## rhombohedral Bi<sub>2</sub>TeBr (R-3m)
r2SCAN+rVV10 results
magnetic moment: 0.00 μB per atom

## Be36Ge(CN2)35N2 (I-42m)
DFT-r2SCAN results
volume: 9.6 Å³ per atom

## rhombohedral Bi<sub>4</sub>Ag<sub>2</sub>Te<sub>7</sub> (R-3m)
r2SCAN+rVV10 results
formation energy: -0.19 eV per atom

## rock-salt SrO (Fm-3m), gap: HSE06
the Bethe-Salpeter equation (on r2SCAN's bands) results
binding energy of the lowest singlet exciton by the Bethe-Salpeter equation: 0.521 eV
height of the first bright exciton above the lowest singlet: 7 meV
separation of the lowest singlet from the first that isn't dark: 7 meV
total oscillator strength of the first bright exciton: 4.57 per nm³
best-polarised oscillator strength of the first bright exciton: 4.6 per nm³
height of the lowest singlet exciton above the lowest triplet: 45.9 meV

## cubic Ir<sub>7</sub>Sc (Fm-3m), (110)-oriented surface
DFT-r2SCAN results
work function: 4.66 eV

## Pd4Ag7Au (P-1), (122) surface
r2SCAN+rVV10 results
surface energy: 1.40 J/m²

## tetragonal Cu<sub>3</sub>Zr<sub>4</sub>As<sub>8</sub> (P-4m2)
DFT-r2SCAN results
shear modulus: 56 GPa
Young's modulus: 145 GPa

## MgGa2GeN4 (Pmn21)
a hybrid's calculation of manganese's light (HSE06 ΔSCF on r2SCAN+U's structure, scaled to measurement) results
energy of Mn²⁺'s emission: 2.116 eV

## monoclinic AsIO<sub>5</sub> (Cc)
DFT-r2SCAN results
magnetic moment: 0.00 μB per atom

## monoclinic Ta<sub>2</sub>Zn<sub>2</sub>O<sub>7</sub> (C2), without spin polarization
r2SCANh results
theoretical least direct gap: 5.03 eV
density: 7.17 g/cm³

## Y5Al3C4 (P4/mbm)
r2SCAN+rVV10 results
bulk modulus: 109 GPa

## SmCrB4 (Pbam), no spin
r2SCAN+rVV10 results
remark: 4f levels left out
theoretical least direct gap: 0.25 eV

## tetragonal Ni<sub>8</sub>Fe<sub>3</sub> (P4/mmm)
DFT-r2SCAN results
magnetic moment: 1.36 μB per atom

## orthorhombic FeTbSi<sub>2</sub> (Cmcm)
DFT-r2SCAN results
volume: 16.8 Å³ per atom

## D022 niobium trialuminide, (001)-oriented surface
DFT-r2SCAN results
surface energy: 2.27 J/m²

## trigonal ThLi<sub>2</sub>N<sub>2</sub> (P-3m1)
DFT-r2SCAN results
density: 7.00 g/cm³
energy above competing phases: -114 meV/atom
cohesive energy: 4.95 eV/atom
lab value: ThLi2N2 (P-3): density 6.98 g/cm³ (X-ray density)

## spiroffite (Mn<sub>2</sub>Te<sub>3</sub>O<sub>8</sub>)
DFT-r2SCAN results
shear modulus: 25 GPa
Young's modulus: 62 GPa

## rhombohedral Al<sub>2</sub>Ti<sub>5</sub>CN<sub>2</sub> (R3m), (01-12)-oriented surface
DFT-r2SCAN results
surface energy: 1.90 J/m²

## monoclinic Ti<sub>2</sub>Zr<sub>2</sub>C<sub>3</sub> (C2/m)
DFT-r2SCAN results
formation energy: -0.93 eV per atom

## rhombohedral WY<sub>6</sub>O<sub>12</sub> (R-3)
r2SCAN+rVV10 results
shear modulus: 75 GPa
Young's modulus: 195 GPa

## monoclinic CuBaSiTe<sub>3</sub> (Pc), (010)-oriented surface
DFT-r2SCAN results
surface energy: 0.25 J/m²

## tetragonal Sc<sub>2</sub>Sr<sub>3</sub>O<sub>5</sub>Se (P4/mmm), (001)-oriented surface
DFT-r2SCAN results
surface energy: 0.66 J/m²

## orthorhombic PaSr<sub>2</sub>F<sub>11</sub> (Ibam)
HSE06, on the structure from r2SCAN, of the electrons alone, at long wavelengths results
refractive index in HSE06: 1.444
birefringence in HSE06: 0.158

## V3Mn3Si2 (R3m)
DFT-r2SCAN results
formation energy: -0.39 eV per atom

## tetragonal double perovskite WCaSr<sub>2</sub>O<sub>6</sub>, (110)-oriented surface
band alignment in G0W0 (on r2SCAN's bands) results
remark: from the mean of two faces 0.9 eV apart; about 1.2 eV more on a face of like energy; the crystal distorts in a learned potential
ionisation energy by G0W0 at the most stable face: 6.74 eV
electron affinity by G0W0: 1.63 eV

## triclinic Bi<sub>16</sub>FeMg<sub>7</sub>Ca<sub>16</sub> (P1)
r2SCAN+rVV10 results
volume: 30.7 Å³ per atom

## trigonal PdCs<sub>2</sub>C<sub>2</sub> (P-3m1)
DFT-r2SCAN results
bulk modulus: 32 GPa

## cubic Ga<sub>16</sub>Rh<sub>7</sub>Zr<sub>6</sub> (Fm-3m), (111)-oriented surface, slab: large
RPBE results
adsorption energy of H by RPBE: -1.34 eV
adsorption energy of OH by RPBE: -2.298 eV
adsorption energy of H less that of OH by RPBE: 0.95 eV

## monoclinic Cu<sub>16</sub>SrBa<sub>15</sub>O<sub>24</sub> (Cm)
r2SCANh results
volume: 20.9 Å³ per atom

## orthorhombic NbLu<sub>3</sub>O<sub>7</sub> (C222<sub>1</sub>)
DFT-r2SCAN results
bulk modulus: 159 GPa

## triclinic Te<sub>3</sub>SeO<sub>8</sub> (P-1), Ni<sub>Te</sub> defect
the study of a defect (r2SCAN+rVV10, against HSE06's band edges) results
defect's formation energy in mid-gap, under the growth that favours it: 0.83 eV

## monoclinic MnCuTe<sub>4</sub> (P2<sub>1</sub>/c)
r2SCAN+rVV10 results
formation energy: -0.21 eV per atom